Calculated properties

DFT-r2SCAN run on LaYSnI2 (P2/m) finished: energy of formation = -1.37 eV/atom
DFT-r2SCAN run on beta-chromium arsenate finished: energy of formation = -1.77 eV/atom; vs lab value: CrAsO4 (phase not stated): formation enthalpy -1062.1 kJ/mol (298.15 K)
DFT-r2SCAN run on Na2Sr2NI3 (R-3m) finished: energy of formation = -1.35 eV/atom
r2SCAN+U run on cerium brannerite (CeTi2O6) finished: energy of formation = -3.45 eV/atom; vs lab value: formation enthalpy -2949 kJ/mol (298 K, oxide melt drop solution calorimetry)
DFT-PBE run on K2AgVS4 (Fddd) finished: energy of formation = -0.97 eV/atom
HSEsol run on magnesium polonide (F-43m) finished: energy of formation = -0.75 eV/atom
DFT-PBE run on Ta4Co3B2 (Cmmm) finished: energy of formation = -0.40 eV/atom
DFT-PBE run on BaLa2PtO5 (P4/mbm) finished: energy of formation = -2.63 eV/atom
DFT-PBE run on lead bismuth oxybromide (Cmcm) finished: energy of formation = -1.20 eV/atom
r2SCAN+U+rVV10 run on potassium tetrachloromanganate(II) (I4/mmm) finished: energy of formation = -1.99 eV/atom
r2SCAN+U run on LiVOF3 (P21) finished: energy of formation = -2.98 eV/atom
DFT-r2SCAN run on KPdF6 (R-3) finished: energy of formation = -1.78 eV/atom
DFT-r2SCAN run on Sr3Pt17Au5 (R-3m) finished: energy of formation = -0.37 eV/atom
DFT-PBE run on Ta3Ni4Be2Si2 (Immm) finished: energy of formation = -0.45 eV/atom
DFT-PBE run on La2MgBeS5 (Cmc21) finished: energy of formation = -1.75 eV/atom
r2SCAN+rVV10 run on Rb2CuBr2Cl2 (Cmce) finished: energy of formation = -1.53 eV/atom